Simulation summary

Crystal; Symmetry; Case; Method; Result; experiment
B8 magnesium telluride; -; (0001) plane strained biaxially by +1%; LDA (VWN); theoretical direct gap Eg,dir 1.490 eV; unstrained MgTe (F-43m): band gap 3.67 eV (2 K)
orthorhombic Rb2CdI3Cl; Immm, orthorhombic; -; r2SCAN meta-GGA; theoretical direct gap Eg,dir 2.514 eV; -
tetragonal Cu3AgCl4; I-42m, tetragonal; (001) plane strained biaxially by +0.8%; HSEsol; "theoretical direct gap Eg,dir 2.091 eV; energy relative to the unstrained structure 0.207 meV per atom; avg. in-plane stress (+ = tension) 0.204 GPa"; -
Ruddlesden-Popper strontium orthotitanate; I4/mmm, tetragonal; (110) plane strained biaxially by +1.5%; DSH; theoretical direct gap Eg,dir 4.894 eV; -
rhombohedral MgGe3S2Se2; R-3m, rhombohedral; -; HSE06 hybrid DFT; "theoretical direct gap Eg,dir 0.795 eV; orientationally averaged effective hole mass (harmonic average) 0.183 m_0"; -
monoclinic Cs2CaCd2S4; C2/m, monoclinic; with the lattice vectors of Cs2CaCd2Se4; HSE06 hybrid DFT; theoretical direct gap Eg,dir 2.801 eV; -
15R-silicon carbide; -; -; r2SCAN+D3(BJ)-ATM; theoretical direct gap Eg,dir 3.679 eV; SiC (cubic, F-43m): smallest direct gap 6.0 eV (300 K)
cubic Rb2NaAsCl6; Fm-3m, cubic; -; GW (G0W0 from HSE06); "theoretical direct gap Eg,dir 5.497 eV; median energy of optical transitions 10.90 eV"; -
monoclinic CsLiMgO2; C2/m, monoclinic; -; DD-r2SCANH; theoretical direct gap Eg,dir 6.512 eV; -
gallium arsenide; -; uniaxial strain ε = +1.2% along [111]; DFT-LDA; theoretical direct gap Eg,dir 0.361 eV; unstrained GaAs (cubic, F-43m): band gap 1.42 eV (direct)
monoclinic Cd3Zn2Se3STe; Cm, monoclinic; uniaxial strain ε = -1% along [010]; r2SCAN meta-GGA; theoretical direct gap Eg,dir 0.830 eV; -
orthorhombic BaO3; Aea2, orthorhombic; under 5 GPa; HSE06 hybrid DFT; theoretical direct gap Eg,dir 4.768 eV; -
Si2N2O; Cmc21; +3% biaxial strain in the (001) plane; mBEEF; theoretical direct gap Eg,dir 5.450 eV; -
tetragonal SrCaO2; P4/mmm, tetragonal; -; DSH; theoretical direct gap Eg,dir 6.490 eV; -
SrTiBr6; R-3m; -; HSE06 hybrid DFT; theoretical direct gap Eg,dir 2.758 eV; -
Na2YSbS4; P2/m; -; HSE06 hybrid DFT; theoretical direct gap Eg,dir 2.290 eV; -